Calculated properties

r2SCAN+rVV10 gives In2Hg2Sr (space group I4/mmm) a ΔE_f of -0.44 eV per atom.
DFT-HSE06 gives Au4Si (space group Im-3m) an atomic volume of 19.5 Å^3/atom.
DFT (LDA) predicts that Sn2GePb5 (space group Cmm2) has a bulk elastic modulus of 40 GPa.
DFT-r2SCAN gives MnCa2TeO6 (space group Fm-3m) (remark: not the ground state) a lowest zone-center optical phonon frequency (negative if imaginary) of -227.3 cm-1.
DFT-PBEsol predicts that Cd2Zn2MgTe5 (space group P1) has a bulk elastic modulus of 43 GPa.
Experimentally, BaBr2 (Pnma) has a volume of 33.90 Å³/atom (diffraction). DFT-r2SCAN predicts that hexagonal BaBr2 (space group P-62m) has an atomic volume of 34.3 Å^3/atom.
HSE06+D3(BJ) predicts that TiSn2S6 (space group C2/m) has an atomic volume of 20.7 Å^3/atom.
MACE-MPA-0 (machine-learned potential) predicts that lanthanum diselenide (LaSe2) (space group Immm) (under biaxial strain of +0.75% in the (010) plane) has a strain energy of 0.686 meV atom⁻¹ and an average in-plane stress (tensile positive) of 0.500 GPa.
r2SCAN+SOC predicts that WMoRu3Ag3 (space group Amm2) (on the lattice of WMoRu3Ir3) has a calculated band gap of 0.00 eV.
DFT-PBEsol gives Pb2Mn2Y (space group I4/mmm) (remark: not the ground state) a bulk elastic modulus of 70 GPa.
PET-OMat-S (machine-learned potential) predicts that Ru4TaTi3 (space group P4/mmm) (remark: without LO-TO splitting) has a top zone-centre optical mode of 340 cm-1.
HSE12s predicts that InSrN (space group P4/nmm) has an elastic stiffness constant C33 of 162.6 GPa, an elastic stiffness constant C44 of 46.03 GPa, a ν_H of 0.254, an aggregate compressional wave velocity V_P of 4.515 km s⁻¹, a shear sound speed (polycrystalline) of 2.592 km s⁻¹ and a Debye temperature Θ_D from the average sound velocity of 312.3 K.
DFT-r2SCAN predicts that AlYSn2 (space group I4/mmm) has a ρ_calc of 6.219 g cm⁻³, an average nearest-neighbor distance of 3.135 Å, a cell parameter a of 4.434 Å, a unit-cell parameter c of 9.597 Å and a mean distance d_avg of the 12 nearest atoms from the Al site of 3.223 Å.
DFT-r2SCAN gives Mo4Nb3 (space group R-3m) a ρ_calc of 9.490 g cm⁻³, an average nearest-neighbor distance of 2.735 Å, a cell parameter a of 4.513 Å, a unit-cell parameter c of 19.72 Å and a mean distance d_avg of the 14 nearest atoms from the Nb site of 2.967 Å.
DFT-r2SCAN gives TaBaO3 (space group Pm-3m) an atomic volume of 13.7 Å^3/atom.
DFT-r2SCAN predicts that YPd2Al (space group P63/mmc) (at 6 GPa) has a lowest zone-center optical phonon frequency (negative if imaginary) of 81.47 cm-1.
HISS gives NiAs-type titanium monosulfide (under biaxial strain of -1.6% in the (10-10) plane) (remark: doubtful: the average over energy may be far from the value at the Fermi level itself, and can even change the other way) a D(E) averaged from about 0.2 eV below to about 0.2 eV above E_F of 0.305 states/eV per atom.
DFT-r2SCAN predicts that Cd2CaGeSi (space group I4mm) has a ΔE_f of -0.23 eV per atom.
OFR2 gives Ta2NbC2 (space group R-3m) an atomic volume of 12.7 Å^3/atom.
PBEsol on HSE06 bands + spin-orbit coupling gives Al2GaP2As (space group P3m1) an orientation-averaged electron mobility at 300 K of 405.2 cm2/V·s, a mobility of electrons within the basal plane at T = 300 K of 404.1 cm2/V·s, a mobility of electrons parallel to the c axis at T = 300 K of 407.5 cm2/V·s, a hole mobility μ_h at 300 K (averaged over directions) of 203.1 cm2/V·s, a basal-plane hole mobility at 300 K of 278.6 cm2/V·s and a μ_h,c (300 K) of 51.91 cm2/V·s.
DFT-HSE06 gives L12 Ni3Mn (space group Pm-3m) (+2% axial strain along [001] at fixed cross-section) a lowest zone-center optical phonon frequency (negative if imaginary) of 196.4 cm-1.
r2SCAN+SOC gives AgZr2Mg2 (space group I4/mmm) a D(E) averaged from about 0.2 eV below to about 0.2 eV above E_F of 0.585 states/eV per atom.
DFT (LDA) gives GaSeBr (space group P21/m) (remark: without LO-TO splitting) a top zone-centre optical mode of 326 cm-1.
DFT-PBEsol predicts that Li2PdH6 (space group Fm-3m) has a static dielectric constant κ of 10.7.